Calculated properties

1. SrCaZn2O4 [P21/m]: r2SCAN meta-GGA mean atomic volume 12.9 Å³ per atom
2. TiMnCo [Imma]: r2SCAN meta-GGA mean atomic volume 13.5 Å³ per atom
3. NaSrZnSiC6 [P3m1]: r2SCAN meta-GGA mean atomic volume 14.4 Å³ per atom
4. Mn3GeC [Pm-3m]: r2SCAN meta-GGA mean atomic volume 12.8 Å³ per atom [expt.: Mn3GeC (I4/mcm): volume 11.68 Å³/atom (diffraction)]
5. Mg5Bi2Te2 [I-42d]: r2SCAN+rVV10 mean atomic volume 32.0 Å³ per atom
6. Hf2ZrC2OF [R3m]: r2SCAN meta-GGA mean atomic volume 12.3 Å³ per atom
7. Dy15AsO24 [R3]: HSEsol mean atomic volume 14.5 Å³ per atom
8. CaPdSn2O6 [Cmmm]: r2SCAN+rVV10 mean atomic volume 12.5 Å³ per atom
9. Ca3LaFe8As8 [P222]: r2SCAN meta-GGA mean atomic volume 18.8 Å³ per atom
10. Li3Y4Mg29 [P3m1]: r2SCAN meta-GGA mean atomic volume 24.1 Å³ per atom
11. KLi6Ti8B24 [P6/mmm]: r2SCAN meta-GGA mean atomic volume 10.1 Å³ per atom
12. Ti2TaIr3 [Pmma]: r2SCAN meta-GGA mean atomic volume 15.3 Å³ per atom
13. Ba9Ca3La4Fe8O30 [P1]: r2SCAN+U mean atomic volume 15.3 Å³ per atom
14. Cs3Bi2Ta3O12 [C2/m]: r2SCAN+rVV10 mean atomic volume 20.0 Å³ per atom
15. Pb26HgS27 [Fm-3m]: r2SCAN+rVV10 mean atomic volume 26.1 Å³ per atom
16. Ba2ZnSF4 [Amm2]: r2SCAN meta-GGA mean atomic volume 18.0 Å³ per atom
17. Ca2PdSn(SO4)6 [R3]: r2SCANh mean atomic volume 14.1 Å³ per atom
18. HfRe3N6 [P63/mcm]: DFT (PBEsol) mean atomic volume 11.2 Å³ per atom
19. ZnGa2SnN4 [Pc]: HSEsol mean atomic volume 12.1 Å³ per atom
20. TlSr2InV2O10 [P-1]: r2SCAN meta-GGA mean atomic volume 14.6 Å³ per atom
21. Rh: r2SCAN meta-GGA mean atomic volume 13.7 Å³ per atom [expt.: volume 13.75 Å³/atom (diffraction)]
22. LaCu16Zn7AlGe7S32 [Cm]: B3LYP mean atomic volume 20.3 Å³ per atom
23. InAsO4 [P2/c]: r2SCAN+rVV10 mean atomic volume 10.7 Å³ per atom
24. LaNi2Zn3 [P6/mmm]: r2SCAN meta-GGA mean atomic volume 16.1 Å³ per atom
25. GeMoO5 [P4/n]: r2SCAN+U+rVV10 mean atomic volume 12.0 Å³ per atom
26. Tl2Ag7Zn16Al7Te32 [Cm]: HSEsol mean atomic volume 29.3 Å³ per atom
27. Os3Ge3As4 [Im-3m]: r2SCAN+rVV10 mean atomic volume 16.5 Å³ per atom
28. Co3Ni [Pm-3n]: r2SCAN meta-GGA mean atomic volume 10.8 Å³ per atom
29. ZrRu2B2 [Fddd]: r2SCAN meta-GGA mean atomic volume 13.4 Å³ per atom
30. Sn5Sb2Te8 [I4/mmm]: r2SCAN meta-GGA mean atomic volume 32.7 Å³ per atom
31. Sb2TeSe2 [R3m]: r2SCAN+rVV10 mean atomic volume 29.0 Å³ per atom [expt.: volume 28.79 Å³/atom (diffraction)]
32. Sr7Sn23Sb2O32 [P1], spin-unpolarized: HSE06 hybrid DFT mean atomic volume 18.9 Å³ per atom